Task: estimate the r2SCAN result for KU2Se6 (Immm).
Answer: calculated band gap 0.0 eV

Task: estimate the HSE06 result for Ba3UO6 (R-3).
Answer: calculated band gap 4.1 eV

Q: What does HSE06 give for K2NiP2 (Pnma)?
A: The calculated band gap is 2.1 eV.

Task: estimate the HSE06 result for PbAuF3 (Pnma).
Answer: calculated band gap 4.1 eV

Q: What does r2SCAN+U give for Na2WTcO6 (P21/c)?
A: The calculated band gap is 0.0 eV.

Task: estimate the PBE result for LiLaAl2B6 (I4/mmm).
Answer: calculated band gap 0.0 eV

Q: What does DD-r2SCANH give for Sc2Al4O9 (P-3c1)?
A: The calculated band gap is 8.1 eV.

Q: What does r2SCAN give for LaPd2Ga2 (P4/nmm)?
A: The calculated band gap is 0.0 eV.

Q: What does r2SCANh give for CaZnOS (R3m)?
A: The calculated band gap is 3.9 eV.
As measured, CaZnOS (P63mc) has an optical gap of 4.5 eV (the peak of the host exciton's band, not its onset, at 10 K, by luminescence excitation spectroscopy, on a powder).

Q: What does HSE06 give for KAgPdI6 (P-31c)?
A: The calculated band gap is 0.5 eV.

Q: What does r2SCAN give for ThHfO4 (I4_1/amd)?
A: The calculated band gap is 4.3 eV.

Task: estimate the r2SCAN result for LiAuO2 (I4_122).
Answer: calculated band gap 2.0 eV

Q: What does r2SCAN give for Cr5BS8 (F-43m)?
A: The calculated band gap is 0.5 eV.

Task: estimate the r2SCANh result for NaAgGa2O4 (I-4).
Answer: calculated band gap 2.2 eV

Q: What does HSE06 give for RbBaMg3As3 (P4/nmm)?
A: The calculated band gap is 1.4 eV.

Q: What does r2SCAN+rVV10 give for BaBiTeS2 (Cmce)?
A: The calculated band gap is 0.0 eV.

Task: estimate the HSE06 result for BiAl4Se5 (P1).
Answer: calculated band gap 1.5 eV

Q: What does PBE give for MgP2O6 (I4_122)?
A: The calculated band gap is 5.5 eV.

Q: What does r2SCAN+U give for MnF2 (Pnma)?
A: The calculated band gap is 3.9 eV.
Experimentally, MnF2 (phase not stated) has a band gap of 9.9 eV (polymorph uncertain).

Q: What does r2SCAN give for Be3P4O13 (P1)?
A: The calculated band gap is 6.7 eV.

Q: What does HSE06 give for Ra2LaBiO6 (R3)?
A: The calculated band gap is 3.1 eV.

Task: estimate the r2SCAN result for LiBa4AsSe3 (P63/mmc).
Answer: calculated band gap 1.4 eV

Q: What does PBE give for Rb2NaYF6 (Fm-3m)?
A: The calculated band gap is 6.5 eV.

Q: What does HSE06 give for PbMg6O8 (Cmmm)?
A: The calculated band gap is 3.5 eV.

Task: estimate the r2SCAN result for Ba2OI2 (Ibam).
Answer: calculated band gap 3.4 eV

Task: estimate the r2SCAN result for Ti2VC3 (Immm).
Answer: calculated band gap 0.0 eV

Q: What does HSE06 give for Cs2NaIrF6 (Fm-3m)?
A: The calculated band gap is 4.5 eV.

Q: What does HSE06 give for ThO2 (P4/nmm)?
A: The calculated band gap is 3.6 eV.
Experimentally, ThO2 (Fm-3m) has a band gap of 5.5 eV (approximate).

Q: What does HSE06 give for NaCaHoH6 (P-6) (remark: 4f levels left out)?
A: The calculated band gap is 4.2 eV.

Q: What does DD-r2SCANH with spin-orbit coupling give for CsYS2 (P63/mmc)?
A: The calculated band gap is 3.8 eV.

Q: What does HSE06 give for Cs2AuSn (P-4m2)?
A: The calculated band gap is 1.4 eV.

Task: estimate the HSE06 result for LiLuOS (P4/nmm).
Answer: calculated band gap 3.9 eV